Task: estimate the r2SCAN result for Zr7P4O8 (space group P-1).
Answer: computed E_g^dir 1.110 eV

Task: estimate the PET-OMat-S (machine-learned potential) result for RhCo4Ni2 (space group R3m) (-1.5% biaxial strain in the (0001) plane).
Answer: energy relative to the unstrained structure 6.066 meV/atom and mean in-plane normal stress in the tension-positive convention -5.891 GPa

Q: What does r2SCAN+rVV10 give for Cs2Te (space group Fm-3m)?
A: The average volume per atom is 58 Å³ per atom.

Task: estimate the vdW-DF result for HfMoSe4 (space group P-6m2) (at 6 GPa).
Answer: average volume per atom 22 Å³ per atom

Q: What does rigid-ion Morse (force field) give for Sc2O3 (space group R3m) (+1% uniaxial strain along [1-100], other dimensions held)?
A: The energy relative to the unstrained structure is 1.150 meV/atom and the axial stress under uniaxial loading (tensile positive) is 2.838 GPa.

Task: estimate the BKS (force field) result for α-quartz SiO2 (+2% biaxial strain in the (0001) plane, other dimensions held).
Answer: energy relative to the unstrained structure 3.009 meV/atom and mean in-plane normal stress in the tension-positive convention 1.812 GPa

Q: What does PBEsol give for HfZrO4 (space group P21)?
A: The ΔE_f is -3.6 eV per atom.

Task: estimate the PBE result for Ba2ZrPbO6 (space group Fm-3m) (+1% biaxial strain in the (111) plane).
Answer: energy relative to the unstrained structure 2.407 meV/atom and mean in-plane normal stress in the tension-positive convention 2.371 GPa

Task: estimate the PBEsol result for In2AlGaO6 (space group Cm).
Answer: electron band mass 0.22 mₑ

Q: What does PBE0@PBE give for GeTeO4 (space group Cmmm) (on the lattice of SnTeO4)?
A: The computed E_gap is 1.7 eV.

Q: What does PET-OMAD-S (machine-learned potential) give for Tl3AsSe2S (space group Cm) (+0.8% uniaxial strain along [001])?
A: The average volume per atom is 27 Å³ per atom.

Q: What does PBE+D3(BJ) give for VSn3S4Se4 (space group P-3m1)?
A: The unit-cell parameter a is 3.656 Å, the lattice constant c is 23.23 Å, the density is 5.256 g cm⁻³, the mean nearest-neighbour distance is 2.588 Å, the shortest S–X distance (X in the first shell) is 2.578 Å and the maximum first-shell bond length around sulfur is 2.582 Å.

Q: What does PBEsol give for α-MgSO4 (-2.25% uniaxial strain along [010], other dimensions held)?
A: The electron band mass is 0.50 mₑ.

Task: estimate the PBE result for Hf5TiN6 (space group P4/mmm) (+2% uniaxial strain along [100]).
Answer: density of states within about 0.4 eV of the Fermi energy 0.339 states/eV per atom

Q: What does PBE give for La2RuAlO6 (space group C2/m)?
A: The density of states within about 0.2 eV of the Fermi energy is 0.460 states/eV per atom, the spin polarization ratio near the Fermi energy is -93.54 % and the highest spin magnetic moment among all atomic sites is 0.716 Bohr magnetons.

Q: What does MACE-MPA-0 (machine-learned potential) give for Th2MnN3 (space group C2/m)?
A: The average volume per atom is 14 Å³ per atom.

Q: What does PBE give for pyrochlore La2Ti2O7 (space group Fd-3m) (-1.5% uniaxial strain along [110])?
A: The density is 5.637 g cm⁻³, the mean nearest-neighbour distance is 2.067 Å, the shortest Ti–X distance (X in the first shell) is 1.978 Å, the maximum first-shell bond length around titanium is 2.011 Å and the average lateral strain is 0.430 %.
Experimentally, unstrained La2Ti2O7 (P21) has a density of 5.6 g/cm³.

Task: estimate the CHGNet 0.3.0 (machine-learned potential) result for ordered PbSe0.25Te0.75 (space group R-3m) (+2.4% biaxial strain in the (0001) plane, other dimensions held).
Answer: energy relative to the unstrained structure 8.269 meV/atom and mean in-plane normal stress in the tension-positive convention 1.639 GPa

Task: estimate the PBEsol result for ZrSi2 (space group Cmcm) (-0.5% biaxial strain in the (001) plane).
Answer: average volume per atom 16 Å³ per atom
As measured, unstrained ZrSi2 (Cmcm) has a volume of 16.71 Å³/atom (diffraction).

Q: What does LDA give for TiO2 (space group I41/amd) (on the lattice of HfO2)?
A: The computed E_g^dir is 1.937 eV.
Measurements on unstrained TiO2 (anatase, I41/amd) find a smallest direct gap of 3.98 eV (experiment quoted from earlier work).

Q: What does PBE give for cubic SrSnO3 (space group Pm-3m) (-1% uniaxial strain along [111])?
A: The electron band mass is 0.18 mₑ.

Q: What does PBEsol give for Ta4Nb2C3N3 (space group P-62m)?
A: The density of states within about 0.4 eV of the Fermi energy is 0.490 states/eV per atom.

Task: estimate the r2SCAN result for TaNb2AsO10 (space group Pm) (-1% uniaxial strain along [010]).
Answer: unit-cell parameter a 3.914 Å, cell parameter along the b axis 3.729 Å, lattice constant c 12.70 Å, density 5.392 g cm⁻³, mean nearest-neighbour distance 1.826 Å and shortest As–X distance (X in the first shell) 1.658 Å

Q: What does PBEsol give for Fe2Co2PtAu3 (space group P4mm) (on the lattice of Fe2Co2PtNi3)?
A: The density of states within about 0.2 eV of the Fermi energy is 0.703 states/eV per atom, the spin polarization ratio near the Fermi energy is -55.25 % and the highest spin magnetic moment among all atomic sites is 2.682 Bohr magnetons.